Computed values

formula & space group & case & theory & volume [Å³ per atom] & experiment \\
\hline
gamma-TiAl & P4/mmm, #123 & - & AM05 & 16 & - \\
Al & - & - & RPBE & 17 & volume 16.41 Å³/atom (diffraction) \\
tetragonal PbCuTiO4 & I4mm, #107 & - & rev-vdW-DF2 & 12 & - \\
rhombohedral HfZrO4 & R-3m, #166 & - & r²SCAN & 11 & - \\
HfVO4 & Pc & -1.5% biaxial strain in the (010) plane & GGA-PBEsol & 10 & - \\
monoclinic MnMoGe2 & P2_1, #4 & - & GGA-PBE & 15 & - \\
monoclinic Sc2InAl3N6 & Cm, #8 & under biaxial strain of -1.5% in the (001) plane & r²SCAN & 10 & - \\
tetragonal HfSe2 & P4_2/nmc, #137 & - & PET-MAD-S 1.6 (machine-learned potential) & 24 & - \\